Calculated properties

formula	symmetry	system	measured	theory	remark	result
W2TaNb	P4/mmm, No. 123	-	-	PBE+rVV10L	-	density of states within about 0.2 eV of the Fermi energy 0.693 states/eV per atom; average band velocity magnitude at EF 6.646 10⁵ m/s
α-Pd3Nb	-	-	-	PBE	-	density of states within about 0.2 eV of the Fermi energy 0.493 states/eV per atom; average band velocity magnitude at EF 4.406 10⁵ m/s
AlSrSi	P-6m2, No. 187	-	-	optB88-vdW	-	density of states within about 0.2 eV of the Fermi energy 0.413 states/eV per atom; average band velocity magnitude at EF 5.804 10⁵ m/s
L1₁-ordered CuPt	-	-	-	PBEsol	doubtful	density of states within about 0.2 eV of the Fermi energy 0.424 states/eV per atom
Zr2HfC3	I4/mmm, No. 139	in the HfTa2C3 lattice	-	PBE	-	density of states within about 0.2 eV of the Fermi energy 0.128 states/eV per atom
In	I4/mmm	at 0.5 GPa	In (I4/mmm) at ambient pressure: plasma energy = 10.9 eV (unrestricted Drude plus two-Lorentz fit)	PBE	-	density of states within about 0.2 eV of the Fermi energy 0.466 states/eV per atom; average band velocity magnitude at EF 14.47 10⁵ m/s; direction-averaged ωp 10.16 eV; intraband plasma frequency ωp (E ∥ ab) 10.27 eV; c-axis Drude plasma frequency 9.947 eV; directionally averaged resistivity–mean free path product 7.413 10⁻¹⁶ Ω m²
Mo2NbTi	P2/m, No. 10	-	-	PBE	-	density of states within about 0.2 eV of the Fermi energy 1.191 states/eV per atom; average band velocity magnitude at EF 3.756 10⁵ m/s
cubic ReO3	-	pressure: 20 GPa	-	rev-vdW-DF2	doubtful	density of states within about 0.2 eV of the Fermi energy 0.209 states/eV per atom